1. NaH₂F₃ in P2₁/m: DFT-PBE atomic volume 12.6 Å3/atom
2. Cs₄Mn₃Br₁₂ in Im3̄m: r2SCAN+U atomic volume 33.4 Å3/atom
3. NaBaBi in P6̄2m: DFT-r2SCAN atomic volume 37.2 Å3/atom [experiment: volume = 36.16 Å³/atom (diffraction)]
4. chalcopyrite BeSiAs₂: DFT-PBE atomic volume 19.3 Å3/atom
5. Cs₂AuInI₆ in I4/mmm: r2SCAN+rVV10 atomic volume 42.1 Å3/atom
6. Lu₃O₃ClF₂ in P3̄m1: DFT-PBE atomic volume 15.4 Å3/atom
7. C₂HO₂NS₂ in P2₁/c: r2SCAN+D4 atomic volume 14.1 Å3/atom
8. alpha-BaZn₂As₂: r2SCAN+rVV10 atomic volume 22.8 Å3/atom [experiment: volume = 23.19 Å³/atom (diffraction)]
9. TiRuP in Pnma: r2SCAN+rVV10 atomic volume 13.6 Å3/atom
10. LuBeGa in P6₃/mmc: DFT-r2SCAN atomic volume 17.0 Å3/atom
11. Dion–Jacobson layered perovskite rubidium calcium tantalate: r2SCAN+rVV10 atomic volume 14.2 Å3/atom [experiment: volume = 13.99 Å³/atom (diffraction)]
12. Rh₂CrGe in I4/mmm: DFT-r2SCAN atomic volume 13.6 Å3/atom